Calculated properties

With DFT (r2SCAN), we obtain for the (110) facet of cubic Cs2KIrF6 (Fm-3m, No. 225) (9.6 Å film) a γ_surf of 0.41 J/m². Calculations on the point defect Ge_O in calcium oxide (12.5% Ge) with DFT (LDA) yield a net spin magnetisation per cell of 1.952 Bohr magnetons and a maximum site-projected spin moment of 0.592 Bohr magnetons. With DFT (r2SCAN), we obtain for Cu substituting for Pd in Pd2Sn4Sb (R-3m) (1 in 8) a ΔE_sub of 1.14 eV. Calculations on the (010) facet of orthorhombic titanium monosilicide (Cmcm, No. 63) (14.0 Å film) with HSE12s (remark: doubtful: it includes the strain energy of another functional's geometry) yield a γ_surf of 2.13 J/m². With DFT (r2SCAN), we obtain for tetragonal NbW7 (P4/mmm, No. 123) a density of states N(E) averaged over approximately EF ± 0.4 eV of 0.377 states/eV per atom. With hybrid DFT (HSE06), we obtain for monoclinic MgPb7Se4S4 (Cm, No. 8) a calculated VBM–CBM gap of 1.13 eV. Calculations on tetragonal ZrInTe (P4/nmm, No. 129) with DFT-PBEsol yield a density of states N(E) averaged over approximately EF ± 0.4 eV of 0.540 states/eV per atom. Calculations on the point defect V_In^0 (site 5 of 5) in trigonal Pd2Ni2AgIn5 (P3m1, No. 156) (30-atom cell, from the pure elements) with DFT (r2SCAN) yield a formation energy of 2.37 eV. With r2SCAN+rVV10+SOC, we obtain for the point defect Zn_Al (4-fold site) in tetragonal Sr2Pt4CuAl3 (P-4m2, No. 115) (1 in 12) a density of states N(E) averaged over approximately EF ± 0.4 eV of 0.419 states/eV per atom. Calculations on the point defect V_O^0 (site 1 of 3) in monoclinic BiTeO3I (P2_1/c, No. 14) (24-atom cell) with rVV10 yield a calculated widest band gap in the vicinity of the Fermi level of 1.331 eV and a calculated ε(lowest unoccupied) − ε(highest occupied) of 1.331 eV. Calculations on the (100) facet of tetragonal neptunium (P4/nmm, No. 129) (4.6 Å film) with DFT-PBEsol yield a γ_surf of 2.23 J/m². With hybrid DFT (HSE06), we obtain for the point defect Ga_Ge in monoclinic Li2ZnGeS4 (Pc, No. 7) (1 in 4) a calculated widest band gap in the vicinity of the Fermi level of 3.719 eV and a calculated ε(lowest unoccupied) − ε(highest occupied) of 0.000 eV. In experiments on undoped Li2ZnGeS4 (β, monoclinic, Pc), the band gap is 3.49 eV. Calculations on the (001) facet of tetragonal Ag3Cu (P4/nmm, No. 129) (15.3 Å film) with DFT (r2SCAN) yield a γ_surf of 1.01 J/m². With DFT-PBEsol, we obtain for V substituting for Ti in corundum-type Ti2O3 (R-3c) (1 in 16) a ΔE_sub of 1.51 eV. Calculations on Rh substituting for Ni in B20 NiSi (P213) (1 in 16) with DFT (LDA) yield a density of states N(E) averaged over approximately EF ± 0.4 eV of 0.349 states/eV per atom. With DFT (r2SCAN), we obtain for Ba2SrIn2P4 (C2/m) an electron effective mass of 0.32 mₑ. Calculations on tetragonal Fe5GaAl4 (P4/mmm, No. 123) with MACE-MPA-0 (machine-learned potential) yield a V/N of 11.8 Å³/atom. Calculations on monoclinic Hf6C3O2 (C2/m, No. 12) with hybrid DFT (HSE06) yield a density of states N(E) averaged over approximately EF ± 0.4 eV of 0.231 states/eV per atom. Calculations on the (010) facet of monoclinic CsAsH2 (Cm, No. 8) (8.9 Å film) with DFT (r2SCAN) yield an electron affinity of 1.25 eV. Calculations on Ca3SiO (Imma) with r2SCAN+SOC yield a calculated widest band gap in the vicinity of the Fermi level of 0.290 eV and a calculated ε(lowest unoccupied) − ε(highest occupied) of 0.290 eV. When it is measured, the band gap is 0.87 eV (powder, diffuse reflectance). Calculations on the (010) surface of MgPd6Zn5 (Cmmm) (12.3 Å film) with DFT (r2SCAN) yield a γ_surf of 1.51 J/m². With DFT (LDA), we obtain for the (11-20) facet of rhombohedral RbNaTlBi (R3m, No. 160) (7.9 Å film) an ionization potential of 2.84 eV. With DFT-PBEsol, we obtain for the (11-20) facet of rhombohedral Sc2PBi (R-3m, No. 166) (9.5 Å film) a density of states N(E) averaged over approximately EF ± 0.2 eV of 0.736 states/eV per atom. With hybrid DFT (HSE06), we obtain for a thin film exposing the (001) face of MoRu6 (about 12 Å thick ({210} on the underlying cubic axes)) a vacuum work function of 4.21 eV.